Computed values

When BaSe3 (P-421m) (+2.4% uniaxial strain along [100]) is calculated with r²SCAN, the lowest zone-center optical phonon frequency (negative if imaginary) is 55.63 cm⁻¹, the mean κ_lat (T = 300 K) is 0.941 W/(m K), the lattice thermal conductivity perpendicular to the c axis at 300 K is 0.960 W/(m K), the lattice thermal conductivity κL along c at 300 K is 0.903 W/(m K) and the average lattice thermal conductivity of the isotopically pure crystal at 300 K is 0.945 W/(m K). When unstrained BaSe3 (P-421m) is measured, the thermal conductivity is 1.07 W/(m K) (polycrystal, 295 K, total thermal conductivity of a semiconductor).

When K3Na6As2P (Immm) is calculated with PBEsol, the cell volume per atom is 24.1 Å³ per atom.

We ran PBEsol on CsAuPbTe2 (Cmme) and found that its cell volume per atom is 38.2 Å³ per atom.

When Co4La2SiGe3 (Amm2) is calculated with SevenNet-l3i5 (machine-learned potential), the Hill shear modulus is 40.72 GPa, the modulus of elasticity (Hill average) is 108.9 GPa, the frequency of the highest optical mode at Γ in the computed cell is 337.3 cm⁻¹, the ΔE_mix vs. I4/mmm LaCo2Ge2 and I4/mmm LaCo2Si2 is -0.272 meV per atom, the polycrystalline Poisson's ratio ν (Hill average) is 0.337 and the vL (polycrystal) is 4.726 km/s.

We ran HSE06 on Pb5CdSe3Te3 (P3m1) and found that its lowest zone-center optical phonon frequency (negative if imaginary) is 18.37 cm⁻¹.

We ran r²SCAN on wakefieldite (VYO4) and found that its ρ_calc is 4.239 g/cm3, its mean nearest-neighbor separation is 1.806 Å, its a is 7.129 Å, its unit-cell parameter c is 6.285 Å and its average distance between Y and its 8 nearest neighbours is 2.369 Å. Experimentally, it has a density of 4.22 g/cm³ (298 K) and a = 7.119, c = 6.29 Å (single crystal, 300 K).

We ran PBEsol on InTi2C (P63/mmc) and found that its lowest zone-center optical phonon frequency (negative if imaginary) is 67.46 cm⁻¹.

We ran MS-B86bl on Nb2MnVPt4 (Cmmm) and found that its computed band gap is 0.00 eV.

We ran r²SCAN on Zn2MgS3 (Imm2) and found that its ρ_calc is 3.379 g/cm3, its mean nearest-neighbor separation is 2.352 Å, its a is 3.870 Å, its unit-cell edge length b is 11.63 Å, its unit-cell parameter c is 5.488 Å and its ⟨d⟩ from the S site to its 4 NNs is 2.374 Å.

When HfPbO3 (R3m) (-2.25% biaxial strain in the (0001) plane, other dimensions held) is calculated with HSE06+BSE, the index of refraction n at a wavelength of 589 nm accounting for electron-hole attraction is 2.591.

We ran PBEsol on Ga2AlP3 (I-4m2) (at 3 GPa) and found that its computed minimum direct band gap is 1.628 eV.

When Fe3Ni (Pmmm) is calculated with PBEsol (remark: doubtful), the N(E) within ~0.2 eV of EF is 1.298 states/eV per atom, the mean Fermi speed is 2.468 10⁵ m/s, the spin polarisation in the vicinity of the Fermi level is 5.65 % and the maximum local spin moment is 1.754 μB.